Ga$_2$GeN in P6$_3$/mmc, #194 (under an applied pressure of 3 GPa) was studied in rSCAN, where its computed band gap E$_g$ equals 0.0 eV.
Within DFT-PBEsol, Cd$_3$SnTe$_3$S in Cm, #8 is found to have an electron band mass of 0.28 m0.
Within DFT-PBEsol, the Zr-Ta-Fe-Co compound ZrTaFe$_3$Co in R3m, #160 is found to have an average DOS within approximately ±0.4 eV of the Fermi level of 1.141 states/eV per atom and a highest spin magnetic moment among all atomic sites of 1.341 μ_B.
the yttrium niobium oxide Y$_3$NbO$_7$ in Pnma, #62 was studied in DFT-r2SCAN, where its K$_0$ equals 139 GPa.
Within DFT-HSE06, Ti$_3$VC$_2$P$_2$ in P$\bar{6}$m2, #187 (P$\bar{6}$m2-ordered, unlike-pair fraction 15%) (remark: doubtful: it includes the strain energy of another functional's geometry) is found to have a ΔE vs. P3m1 order of 5.391 meV atom⁻¹.
Within DFT (LDA), the niobium selenide Nb$_5$Se$_4$ in I4/m, #87 is found to have a computed band gap E$_g$ of 0.0 eV. In experiments on Nb5Se4 (I4/m), the band gap is 0 eV (a metal, no gap).
Within r²SCAN+D3(BJ)-ATM, C$_9$H$_4$Cl$_3$IO in P$\bar{1}$, #2 (under an applied pressure of 1.5 GPa) is found to have a reciprocal of the direction-averaged inverse hole effective mass of 2.267 m0.
the Li-Nb-Pt-Zn compound LiNbPtZn in F$\bar{4}$3m, #216 was studied in DFT (LDA), where its computed lowest direct bandgap equals 0.788 eV.
ScGe$_3$O$_6$H$_3$ in R3m, #160 was studied in DFT-r2SCAN (remark: doubtful), where its reciprocal of the direction-averaged inverse hole effective mass equals 4.140 m0.
HfTiSi$_2$O$_8$ in I$\bar{4}$m2, #119 was studied in DFT-PBEsol, where its lowest q = 0 optical phonon frequency ν$_{opt}$ (minus sign if imaginary) equals 130.0 cm⁻¹, its ε$_∞$ (isotropic average) equals 4.859, its polarization-averaged long-wavelength refractive index equals 2.204 and its refractive index difference n$_e$ − n$_o$ equals 0.049.
H-type La2Si2O7 in P-1 (+1.5% uniaxial strain along [010]) was studied in DFT-HSE06, where its computed band gap E$_g$ equals 6.8 eV.
the lanthanum iron nitride La$_3$Fe$_2$N$_6$ in I4/mmm, #139 (lattice parameters set to La$_3$V$_2$N$_6$ values) was studied in PBEsol+DMFT, where its max. long-lived d moment (PM state) equals 2.738 μ_B and its max. instantaneous d moment equals 3.055 μ_B.
Within PET-OMat-S (machine-learned potential), the Sr-Pd-Au compound Sr$_4$Pd$_2$Au in R3m, #160 (R3m-ordered, unlike-pair fraction 75%) is found to have a K$_0$ of 31 GPa.
Within HSE06+D3, C$_8$H$_{16}$N$_2$O$_8$S$_2$ in P$\bar{1}$, #2 is found to have a computed lowest direct bandgap of 4.796 eV.
Within DFT-r2SCAN, Ta2TiMoSi4 in Pmm2 (-0.5% uniaxial strain along [010]) is found to have a longest Mo–X distance (X = first-shell neighbor) of 2.577 angstrom and a mean transverse strain ε$_{trans}$ of 0.235 %.
FePdAl2 in P4/mmm was studied in HSE12s, where its Debye characteristic temperature from elastic data equals 551.9 K.
Within AM05, bcc molybdenum (-1.2% uniaxial strain parallel to [001]) is found to have a computed band gap E$_g$ of 0.0 eV. Measurements on unstrained Mo (Im-3m) find a band gap of 0 eV (a metal, no gap).
the Zr-Zn-In-Ga compound Zr$_8$Zn$_4$InGa$_3$ in Immm, #71 (-1.5% biaxial strain parallel to (010)) was studied in DFT-PBEsol, where its average DOS within approximately ±0.4 eV of the Fermi level equals 0.703 states/eV per atom, its strain energy equals 3.400 meV atom⁻¹ and its average of the two in-plane principal stresses (tension taken as positive) equals -2.035 GPa.
KMg$_4$PAs$_2$ in P4/mmm, #123 (under an applied pressure of 4 GPa) was studied in GLLB-SC, where its computed band gap E$_g$ equals 2.0 eV.
Within PET-OMat-S (machine-learned potential), the yttrium copper oxide Y$_2$Cu$_2$O$_5$ in P4$_2$/m, #84 is found to have a cell volume per atom of 12 A^3/atom. When Y2Cu2O5 (Pna21) is measured, the volume is 13.07 Å³/atom (diffraction).
Within DFT-PBEsol, BaRa2In3Si3H3 in R3 is found to have a computed band gap E$_g$ of 0.6 eV.
Within DFT-PBEsol, Hf4WIn3 in P4/mmm is found to have a ρ of 12.64 g/cm³, a mean nearest-neighbour (NN) spacing of 2.949 angstrom, an a-axis lattice constant of 3.308 angstrom, a lattice parameter c of 14.92 angstrom and an average distance from the Hf site to the atoms in its nearest-neighbour shell of 3.099 angstrom.
the potassium zirconium tantalum oxide K$_2$ZrTaO$_6$ in Fm$\bar{3}$m, #225 was studied in DFT-HSE06, where its Poisson's ratio (Hill) equals 0.259, its longitudinal sound velocity v$_l$ (polycrystalline) equals 7.466 km s⁻¹, its polycrystalline transverse sound velocity equals 4.256 km s⁻¹ and its Debye characteristic temperature from elastic data equals 590.1 K.
the Ca-Cu-Sn compound CaCu$_2$Sn$_2$ in P4/nmm, #129 was studied in DFT-r2SCAN, where its ρ equals 6.412 g/cm³, its mean nearest-neighbour (NN) spacing equals 2.731 angstrom, its a-axis lattice constant equals 4.367 angstrom, its lattice parameter c equals 10.99 angstrom and its minimum pair distance r$_{min}$ around Sn sites equals 2.538 angstrom.